{"compound": "GaIn2P3", "space_group": "Imm2, no. 44", "system": "+2.25% [010]/[100] shear strain", "method": "PBEsol", "calculated minimum direct band gap [eV]": 0.771}
{"compound": "AlBN2", "space_group": "R3m", "system": "+0.5% uniaxial strain along [0001]", "method": "SCAN", "calculated minimum direct band gap [eV]": 4.521}
{"compound": "ZnHgPbTe3", "space_group": "P3m1, no. 156", "method": "PBE+D3", "calculated minimum direct band gap [eV]": 0.573}
{"compound": "PbCa3F8", "space_group": "Cmmm, no. 65", "system": "+3% biaxial strain in (001), no Poisson relaxation", "method": "PBEsol", "calculated minimum direct band gap [eV]": 4.937}
{"compound": "GaInSc8N10", "space_group": "P-1, no. 2", "method": "HSE06", "calculated minimum direct band gap [eV]": 2.189}
{"compound": "Al5PAs4", "space_group": "R3m, no. 160", "method": "r2SCAN", "calculated minimum direct band gap [eV]": 2.591}
{"compound": "rock-salt CaS", "system": "+1.5% biaxial strain in (001), no Poisson relaxation", "measured": "unstrained CaS (Fm-3m): smallest direct gap = 5.34 eV", "method": "PBE+D3", "calculated minimum direct band gap [eV]": 3.413}
{"compound": "AlGaZnSe4", "space_group": "I-4, no. 82", "system": "under 1 GPa pressure", "method": "HSE06@PBE", "calculated minimum direct band gap [eV]": 2.960}
{"compound": "SnS2", "space_group": "I-42d, no. 122", "system": "+2.4% (001) biaxial strain", "measured": "unstrained SnS2 (CdI2 type (C6), P-3m1): smallest direct gap = 2.88 eV (direct transition, optical absorption)", "method": "HSE06@PBE", "calculated minimum direct band gap [eV]": 2.877}
{"compound": "Al4SiO8", "space_group": "C2/m, no. 12", "system": "under 1.5 GPa pressure", "measured": "Al4SiO8 (mullite, Pbam) at ambient pressure: band gap = 7.7 eV (single crystal, 2:1-mullite)", "method": "revTPSS", "calculated minimum direct band gap [eV]": 4.958}
{"compound": "AlCl3", "system": "two-dimensional (2D) nanosheet", "method": "PBEsol", "calculated minimum direct band gap [eV]": 5.585}
{"compound": "Hf2ZrTiO8", "space_group": "Pmm2", "system": "at 4.5 GPa", "method": "HSEsol", "calculated minimum direct band gap [eV]": 4.456}
{"compound": "wurtzite ZnSe", "system": "-0.5% [0001] uniaxial strain", "measured": "unstrained ZnSe (wurtzite, P63mc): band gap = 2.8 eV (0 K, direct)", "method": "HSE06@PBE", "calculated minimum direct band gap [eV]": 2.461}
{"compound": "MnGeO3 ilmenite", "system": "under 10 GPa pressure", "method": "r2SCAN", "calculated minimum direct band gap [eV]": 2.235}
{"compound": "AlBaSiH", "space_group": "P3m1, no. 156", "system": "+1% (10-10) biaxial strain", "method": "PBEsol", "calculated minimum direct band gap [eV]": 1.126}
{"compound": "orthorhombic BaCl2", "space_group": "Pnma", "system": "+1.5% biaxial strain in the (100) plane", "method": "HSE06@PBE", "calculated minimum direct band gap [eV]": 6.415}
{"compound": "MgO", "space_group": "Fm-3m", "measured": "band gap = 7.8 eV (magnesia)", "method": "GW (G0W0 from PBE)", "calculated minimum direct band gap [eV]": 7.178}
{"compound": "In4P3As", "space_group": "Amm2, no. 38", "method": "LDA (VWN)", "remark": "doubtful: the gap is so narrow that the bands may be crossed or inverted", "calculated minimum direct band gap [eV]": 0.131}
{"compound": "SbNbO4", "space_group": "P-1", "measured": "SbNbO4 (Pna21): band gap = 3.12 eV (powder)", "method": "HSE06@PBE", "calculated minimum direct band gap [eV]": 3.710}
{"compound": "Zr2SrBaO6", "space_group": "Amm2, no. 38", "system": "+1.5% [010]/[001] shear strain", "method": "r²SCAN+rVV10", "calculated minimum direct band gap [eV]": 4.125}
{"compound": "TiAl2BaO6", "space_group": "P4/mmm, no. 123", "method": "LDA", "calculated minimum direct band gap [eV]": 0.901}
{"compound": "cubic perovskite CsCdBr3", "space_group": "Pm-3m", "measured": "CsCdBr3 (P63/mmc): optical gap = 4.1 eV (experimental value quoted from earlier work)", "method": "HSE06@PBE", "calculated minimum direct band gap [eV]": 2.205}
{"compound": "matlockite (PbFCl)", "measured": "band gap = 5.2 eV (single crystal, reflection spectroscopy)", "method": "HSE06@PBE", "calculated minimum direct band gap [eV]": 4.508}
{"compound": "antifluorite Li2Te", "method": "PBE0@PBE", "calculated minimum direct band gap [eV]": 4.563}